Computed values

Experiment gives UN (Fm-3m) a volume of 14.56 Å³/atom (diffraction). DFT (r2SCAN) predicts that uranium(III) nitride (UN) (R$\bar{3}$m, no. 166) has a mean atomic volume of 14.8 Å³/atom.

DFT (r2SCAN) predicts that Cu2O3 (Fdd2) has a net spin moment of 0.00 μB/atom.

r2SCAN+rVV10 gives GaPtLa (Pnma, no. 62) a theoretical E$_g$ of 0.00 eV.

DFT (r2SCAN) gives AlNb$_3$C$_2$ (P6$_3$/mmc, no. 194) a mean atomic volume of 13.4 Å³/atom.

DFT (r2SCAN) predicts that AuPtZr(201) (P$\bar{4}$m2, no. 115) has a specific surface energy of 1.60 J m⁻².

DFT (r2SCAN) predicts that ZnCu$_4$PtPd$_4$(11$\bar{2}$0) (R3m, no. 160) (remark: on (11−20), next to Pd) has an activation barrier E$_a$ for H$_2$(ads) dissociation calculated with the r2SCAN functional of 0.16 eV and a r2SCAN TS energy for H$_2$ dissociation relative to the gas-phase molecule and clean surface of -0.18 eV.

DFT (r2SCAN) predicts that AlLu$_3$O$_6$ (R$\bar{3}$, no. 148) has a theoretical E$_g$ of 4.96 eV.

DFT (r2SCAN) gives Mg$_{22}$Y$_7$ (R3m, no. 160) a mean atomic volume of 25.4 Å³/atom.

DFT (r2SCAN) gives AlRu$_6$Ti$_3$Si$_2$(110) (Immm, no. 71) a specific surface energy of 2.90 J m⁻².

r2SCAN+rVV10 gives Cs$_2$C$_{12}$Te$_3$ (Pm, no. 6) a mass density of 3.64 g/cm^3, an energy relative to the most stable decomposition products of 54 meV per atom, an E$_{coh}$ per atom of 6.19 eV atom⁻¹ and an electronic DOS g(E$_F$) of 0.12 per eV per atom.

DFT (r2SCAN) gives a (0001)-oriented Hf4AuTe8 surface (P-3m1) a specific surface energy of 0.11 J m⁻².

DFT (r2SCAN) gives HfThO$_4$ (C2/c, no. 15) an E$_f$ of -3.95 eV atom⁻¹.

r2SCAN+U predicts that Cu3Ti2Nb2O12 (Pn-3) has a maximum local magnetic moment of 0.69 Bohr magnetons, a spontaneous magnetization of 0.00 T and an energy gain of the FM state over the most stable alternative spin configuration of -4.5 meV per magnetic atom.

DFT (r2SCAN) gives the (10-12) surface of Sc2ON (P63/mmc) a specific surface energy of 1.61 J m⁻².

the study of a defect in HSE06 (with r2SCAN+rVV10's lattice and size correction) gives the point defect $\mathrm{H_{i}}$ in TiAg$_2$Cs$_2$Te$_4$ (P4$_2$/mcm, no. 132) an E$_C$ − E$_D$ (HSE06) of 0.97 eV, a defect acceptor ionization energy E$_A$ − E$_V$ calculated with HSE06 of 0.95 eV, a HSE06 trap depth of the deepest defect level, relative to the nearest band edge of 0.61 eV and a HSE06 defect formation energy of interstitial hydrogen in the +1 charge state (Fermi level at the VBM, H$_2$ gas reservoir) of 1.19 eV.

In the lab, GeSe (orthorhombic, Pnma) shows a band gap of 1.16 eV. hybrid DFT (HSE06) predicts that GeSe (P63mc) has a theoretical E$_g$ of 1.78 eV.